When c-boron phosphide ((110)-plane biaxial strain: -1.2%) is calculated with MACE-MPA-0 (machine-learned potential), the elastic strain energy is 3.752 meV/atom and the mean in-plane normal stress in the tension-positive convention is -4.382 GPa.
When CoNiPt2Si4 (Pm) (+6.75% shear deformation between [001] and [010]) is calculated with DFT-PBEsol, the density of states within about 0.2 eV of the Fermi energy is 0.265 states/eV per atom, the elastic strain energy is 21.70 meV/atom and the shear stress component is 7.723 GPa.
We ran HSE06@PBE on Hf2S3Se5Zr2 (P3m1) ((0001)-plane biaxial strain: +3%) and found that its calculated VBM–CBM gap is 1.35 eV.
When CuGaCl4 (P2/m) is calculated with GW (G0W0 from PBEsol), the calculated lowest direct bandgap is 1.894 eV.
We ran r2SCAN+rVV10 on germanium(II) oxide (GeO) (P4/nmm) (P = 1 GPa) and found that its a is 3.545 Å, its cell length c is 4.241 Å, its ρ is 5.524 g/cm^3, its average nearest-neighbor distance is 2.049 Å, its shortest Ge–neighbor distance in the first coordination shell is 2.049 Å and its largest Ge–ligand distance in the first coordination shell is 2.049 Å.
When platinum silicide (PtSi) (P63/mmc) (P = 12 GPa) is calculated with DFT-PBEsol, the density of states within about 0.2 eV of the Fermi energy is 0.326 states/eV per atom, the mean carrier speed at the Fermi energy is 9.327 10⁵ m/s and the ΔH relative to Pnma is 162.5 meV/atom.
When AsIn6Sb5 (P3m1) ((0001)-plane biaxial strain: +2%) is calculated with DFT-r2SCAN, the average volume per atom is 35.1 Å3/atom.
We ran DFT-PBE on Al2NP (R3m) ((0001)-plane biaxial strain: -0.75%) and found that its average volume per atom is 15.1 Å3/atom.
We ran HSE06@PBE on aluminium oxyiodide (AlOI) (Pmmn) and found that its calculated VBM–CBM gap is 3.06 eV.
When ScMn4Al8 (I4/mmm) (+1% uniaxial strain along [100]) is calculated with WC, the calculated VBM–CBM gap is 0.00 eV.
We ran DFT-PBEsol on lithium tungsten oxide (Li2WO4) (Fd-3m) ((001)-plane biaxial strain: -1.2%) and found that its static relative permittivity is 9.9. When unstrained Li2WO4 (R-3) is measured, the static permittivity is 5.5 (polycrystal, microwave measurement at 15.7 GHz).
We ran DFT-PBE on AlInPSb (P3m1) (in the GaAlPSb lattice) and found that its density of states within about 0.2 eV of the Fermi energy is 0.119 states/eV per atom.
When AgAuBrI (P3m1) is calculated with PBE+D3, the E_form is -0.26 eV atom⁻¹.
We ran PBE+U on CdMn3O12Ru4 (Im-3) and found that its average volume per atom is 10.9 Å3/atom.
We ran DFT-PBEsol on Ca6N2PSb (P4/mmm) and found that its ρ is 3.283 g/cm^3, its average nearest-neighbor distance is 2.555 Å, its a is 4.741 Å, its cell length c is 9.480 Å and its avg. NN distance at the Sb site (12 neighbors) is 3.387 Å.
When O4SiSn (P2) is calculated with MACE-MPA-0 (machine-learned potential), the shear modulus (VRH average) is 19.02 GPa, the Young's modulus E in the Hill approximation is 45.36 GPa, the VRH Poisson's ratio is 0.193, the aggregate compressional wave velocity VP is 3.685 km s⁻¹, the S-wave velocity of the polycrystalline material is 2.274 km s⁻¹ and the elastic-constant Debye temperature TD is 297.2 K.
We ran B3LYP on hexagonal delafossite CuO2Sc ((10-10)-plane biaxial strain: +1.2%) and found that its calculated lowest direct bandgap is 4.124 eV. In experiments on unstrained CuO2Sc (3-layer polytype, R-3m), the optical gap is 3.88 eV (powder, UV-vis absorption spectra).
When GeO4Sn (Pnc2) is calculated with SevenNet-0 (machine-learned potential), the average volume per atom is 11.0 Å3/atom.
When MnB2 (P6/mmm) (+4.5% shear strain between [11-20] and [0001]) is calculated with MACE-MPA-0 (machine-learned potential) (remark: not the ground state), the elastic strain energy is 8.659 meV/atom and the shear stress component is 8.593 GPa.
When LiNaTe (Pnma) is calculated with HSE06@PBE, the calculated lowest direct bandgap is 3.213 eV.
We ran DFT-PBE on Co5Fe8Ni3 (P2/m) ((001)-plane biaxial strain: +1.6%) and found that its a is 6.226 Å, its length of lattice vector b is 3.118 Å, its cell length c is 9.695 Å, its ρ is 8.172 g/cm^3, its average nearest-neighbor distance is 2.463 Å and its shortest Co–neighbor distance in the first coordination shell is 2.461 Å.
We ran LDA (VWN) on silicon carbide (SiC) (P63/mmc) (P = 4 GPa) (remark: doubtful: the gap is so narrow that the bands may be crossed or inverted) and found that its calculated VBM–CBM gap is 0.07 eV. In the lab, SiC (2H, P63mc) at ambient pressure shows a band gap of 3.2 eV.
When CoHfSi2 (Pmmm) is calculated with DFT-PBEsol, the E_form is -0.46 eV atom⁻¹.
When thallium(I) hexafluorosilicate (Tl2SiF6) (Fm-3m) ((111)-plane biaxial strain: -3%) is calculated with HSE06@PBE, the calculated lowest direct bandgap is 5.984 eV.